Computed values

compound & space group & system & experimental value & theory & remark & result \\
\hline
MgSc2MoO6 & R3 & Sb substituting for Mg, 1 in 4 & - & B3LYP & doubtful & calculated widest gap near the Fermi level 1.826 eV \\
Ag2V4O11 & P-1 & Zr substituting for V (site 2 of 2), 1 in 8 & Ag2V4O11 (C2/m): band gap 2.1 eV (nanostructure, UV-vis absorption) & GGA-PBEsol & doubtful: it relaxed to a cell whose proportions differ from the given one's by over 8% & calculated widest gap near the Fermi level 0.495 eV; calculated gap between filled and empty levels 0.081 eV \\
TiHfV$_4$O$_{10}$ & No. 38 & substitutional S on the O site ($\mathrm{S_{O}}$) (next to 1 Hf and 2 V), site fraction 1/30 & - & PBE0-1/3 & - & calculated widest gap near the Fermi level 4.183 eV; calculated gap between filled and empty levels 4.183 eV; net spin moment of the cell 24 μB; largest spin moment on one atom 1.660 μB \\
kesterite copper zinc germanium sulfide & No. 82 & - & band gap 2.25 eV (single crystal, spectroscopic ellipsometry at room temperature) & GGA-PBEsol & - & calculated widest gap near the Fermi level 0.603 eV; calculated gap between filled and empty levels 0.603 eV \\
Sn$_2$Ti$_2$ZrS$_{10}$ & No. 156 & neutral Zr-on-Ti antisite ($\mathrm{Zr_{Ti}}$) (site 2 of 2), supercell size: 45 atoms & - & HSEsol+SOC & - & calculated widest gap near the Fermi level 1.206 eV; calculated gap between filled and empty levels 1.206 eV \\
CsCuS & Cmcm & neutral S-on-Cu antisite, 36-atom cell & - & HSE & doubtful: the k-mesh, or the interpolation on it, may be too coarse & calculated widest gap near the Fermi level 2.601 eV \\
InNa$_3$Cl$_6$ & No. 148 & - & - & GGA-PBEsol & - & calculated widest gap near the Fermi level 3.660 eV; calculated gap between filled and empty levels 3.660 eV \\
ordered SnTe$_{0.25}$S$_{1.75}$ & - & neutral Sn vacancy ($\mathrm{V_{Sn}}$) (next to 6 S) in a sheet, supercell size: 36 atoms & - & GGA-PBEsol & - & calculated widest gap near the Fermi level 0.613 eV; calculated gap between filled and empty levels 0.613 eV \\
Sn$_2$GeSeTe$_2$ & No. 156 & substitutional Bi on the Se site ($\mathrm{Bi_{Se}}$) (next to 6 Sn), site fraction 1/6 & - & HSE & - & calculated widest gap near the Fermi level 0.314 eV; calculated gap between filled and empty levels 0.000 eV \\
Cu$_5$LaBa$_2$S$_6$ & No. 12 & neutral interstitial Xe atom ($\mathrm{Xe_{i}}$), supercell size: 42 atoms & - & DD-r²SCANH+SOC & - & calculated widest gap near the Fermi level 1.687 eV; calculated gap between filled and empty levels 1.687 eV \\
RbLaSiC4N8 & I-4 & neutral Rb interstitial, 30-atom cell & - & r²SCAN & - & calculated widest gap near the Fermi level 4.422 eV; calculated gap between filled and empty levels 0.000 eV \\
GeSi$_{11}$ & No. 157 & neutral Ge-on-Si antisite ($\mathrm{Ge_{Si}}$) (site 4 of 5), supercell size: 36 atoms & - & DD-RSH-CAM & - & calculated widest gap near the Fermi level 0.860 eV; calculated gap between filled and empty levels 0.860 eV \\
Cd3Zn3TeS3Se2 & Cm & neutral S vacancy (site 3 of 3), 36-atom cell & - & HSE & - & calculated widest gap near the Fermi level 2.081 eV; calculated gap between filled and empty levels 2.081 eV \\
PbCsAs & No. 8 & - & - & r²SCAN & - & calculated widest gap near the Fermi level 0.655 eV; calculated gap between filled and empty levels 0.655 eV \\
Cd$_3$MgSTe$_3$ & No. 160 & neutral Te vacancy ($\mathrm{V_{Te}}$) (next to 1 Cd and 3 Mg), supercell size: 32 atoms & - & vdW-DF3-opt2 & - & calculated widest gap near the Fermi level 0.520 eV; calculated gap between filled and empty levels 0.520 eV \\
Ga$_2$In$_2$Sc$_3$N$_7$ & No. 160 & substitutional Si on the N site ($\mathrm{Si_{N}}$) (site 3 of 7), x_Si = 4.76% & - & r²SCANh & doubtful: the run may have ended in a false, metastable or unconverged electronic or spin state & calculated widest gap near the Fermi level 0.265 eV; calculated gap between filled and empty levels 0.000 eV \\
ordered Ga$_{0.25}$Al$_{0.75}$N & No. 4 & - & Ga0.25Al0.75N (alloy, wurtzite, P63mc): band gap 5.25 eV (film, 300 K, deep-UV photoluminescence) & HSE & - & calculated widest gap near the Fermi level 4.966 eV; calculated gap between filled and empty levels 4.966 eV \\
ordered Sn$_{0.125}$Ge$_{0.25}$Si$_{0.625}$ & No. 111 & - & - & HSE & - & calculated widest gap near the Fermi level 0.717 eV; calculated gap between filled and empty levels 0.717 eV \\
VKS$_2$O$_8$ & No. 148 & - & - & PBEsol0 & doubtful & calculated widest gap near the Fermi level 3.978 eV \\
ordered CdSe$_{0.5}$Te$_{0.5}$ & No. 25 & substitutional Cl on the Se site ($\mathrm{Cl_{Se}}$) (site 2 of 3), site fraction 1/6 & - & r²SCAN & - & calculated widest gap near the Fermi level 0.781 eV; calculated gap between filled and empty levels 0.000 eV \\
Ni2SiO4 & Fd-3m & - & Ni2SiO4 (Pnma): ordered moment 2.08 μB (for Ni, the larger of two sites' moments, at 2 K, by neutron diffraction, on a powder) & DD-RSH-CAM & - & calculated widest gap near the Fermi level 6.189 eV; calculated gap between filled and empty levels 6.189 eV; largest spin moment on one atom 1.840 μB \\
K2MgH4Cr2O10 & P-1 & S substituting for O (site 2 of 5), 1 in 20 & - & HSE & - & calculated widest gap near the Fermi level 3.255 eV; calculated gap between filled and empty levels 3.255 eV \\
InKBr$_3$ & No. 147 & substitutional Ca on the K site ($\mathrm{Ca_{K}}$) (9-fold site), site fraction 1/8 & - & DD-r²SCANH & - & calculated widest gap near the Fermi level 2.216 eV; calculated gap between filled and empty levels 1.866 eV; net spin moment of the cell 1 μB; largest spin moment on one atom 0.272 μB \\
NaSr2TlCl6 & R3 & - & - & HSE & - & calculated widest gap near the Fermi level 5.438 eV; calculated gap between filled and empty levels 5.438 eV \\